DFT results

[r2SCAN meta-GGA] Sr2NaSiI [P4mm]: mean atomic volume = 43.5 A^3/atom
[PET-OMAD-S (machine-learned potential)] CdF2 [P4_2/mnm]: mean atomic volume = 15.3 A^3/atom; vs experiment: CdF2 (Fm-3m): volume 13.03 Å³/atom (diffraction)